Crystal	Space group	Case	expt.	Method	Remark	Work function [eV]
LiVTiSe4	Cm	(010) surface, 8.7 Å film	-	DFT (LDA)	-	5.13
Ti$_3$NiS$_6$ (titanium nickel sulfide)	R$\bar{3}$	(11$\bar{2}$0) face, 11.5 Å film	-	r²SCAN+rVV10	-	5.52
intermetallic Sr$_2$Ag(001) slab	C2/m	7.5 Å film	-	DFT-PBEsol	-	2.58
intermetallic Mg$_4$Pt$_5$Cu(110) slab	P4/mmm	8.3 Å film	-	N12	-	3.96
LaRh6In5	Cmmm	(010) surface, 6.8 Å film	-	DFT-PBEsol	-	4.54
CaInF6	Fm-3m	(001) surface, 12.9 Å film	-	DFT-r2SCAN	-	10.06
intermetallic ZrTiAg	-	(100) film, about 9 Å thick, with Li for the outermost Ag	-	DFT-HSE06	doubtful	3.17
intermetallic Pt$_4$Au(100) slab	I4/m	9.4 Å film	-	r²SCAN+SOC	-	5.38
Sc$_4$CP$_2$(010) slab	Pbam	10.3 Å film	-	r²SCAN+D3(BJ)	-	2.77
BaAu3Bi3	P63/m	(0001) surface, 12.0 Å film	-	MVS	-	3.65
intermetallic Hf$_5$RuRh$_4$(110) slab	P4/mmm	9.3 Å film	-	DFT-HSE06	-	4.11
orthorhombic tungsten(IV) telluride	-	sheet, 2 layers	WTe2 (Pmn21): work function 4.9 eV ((001) face, laser ARPES)	rev-vdW-DF2	-	4.61